Calculated properties

| formula | space group | case | functional | remark | result | measured |
|---|---|---|---|---|---|---|
| Cd4Br3Cl5 | Pm | - | rVV10 | - | volume 26.9 Å³ per atom | - |
| GeRu2O6 | P-31m | - | r2SCAN | - | net moment 0.24 μB per atom | - |
| Au1 Ba1 La1 Te3 | P2_1/m, no. 11 | - | PBEsol | - | energy of formation -1.27 eV per atom | - |
| Al1 Na1 S2 | R-3m, no. 166 | - | PET-OMAD-S (machine-learned potential) | without LO-TO splitting | top optical phonon 436 cm⁻¹ | - |
| fluorite-type PtSn2 | - | under biaxial strain of +2.4% in the (110) plane | HSE06 | - | volume 23.1 Å³ per atom | unstrained PtSn2 (Fm-3m): volume 22.25 Å³/atom (diffraction) |
| Bi5 O8 S1 Sb1 | P1, no. 1 | - | PBEsol | - | transverse speed of sound in a polycrystal 1.618 km/s; elastic Debye temperature 201.5 K | - |
| MgScTiCSn | Pmmm | +2.25% uniaxial strain along [010], other dimensions held | r2SCAN+rVV10 | - | density of states within about 0.2 eV of the Fermi level 0.559 states/eV per atom; energy relative to the unstrained cell 5.129 meV/atom; uniaxial stress, positive in tension 4.152 GPa | - |
| Pt3 S2 Se3 Te1 | P3m1, no. 156 | - | r2SCAN+D3(BJ) | - | lattice constant a 3.714 Å; lattice constant c 15.75 Å; density 8.950 g/cm³; mean distance to the nearest neighbour 2.500 Å | - |
| As1 Ga4 P1 Sb2 | I-4, no. 82 | +1% [100] uniaxial strain | B3LYP | without LO-TO splitting | top optical phonon 319 cm⁻¹ | - |
| BaAuSi2Ge | I4mm | - | rev-vdW-DF2 | doubtful: it includes the strain energy of another functional's geometry | energy of formation -0.38 eV per atom | - |
| In2 Mg2 Sr1 | I4/mmm, no. 139 | - | HSE06 | without LO-TO splitting | top optical phonon 287 cm⁻¹ | - |
| Al1 Au1 I4 | I-4, no. 82 | - | PET-OMAD-S+D3(BJ) (machine-learned potential) | - | lowest optical phonon at the zone centre (negative if imaginary) 31.68 cm⁻¹ | - |
| Ag1 Li1 Nb2 Pd2 | Amm2, no. 38 | - | PBEsol | without LO-TO splitting | top optical phonon 437 cm⁻¹ | - |
| Ag1 Au3 Ca8 | P422, no. 89 | - | PET-MAD-S 1.6 (machine-learned potential) | - | shear modulus (Hill average) 15.21 GPa; Young's modulus (Hill average) 39.82 GPa; elastic constant C11 62.87 GPa; elastic constant C12 27.59 GPa; elastic constant C13 20.16 GPa; elastic constant C33 53.35 GPa | - |
| Mo1 Pd4 | I4/m, no. 87 | under biaxial strain of +2% in the (001) plane | r2SCAN | - | strain normal to the (001) plane -2.508 % | - |
| Al2 Ga1 Mo1 Sc2 | C2/m, no. 12 | - | PBEsol | - | density of states within about 0.2 eV of the Fermi level 0.772 states/eV per atom | - |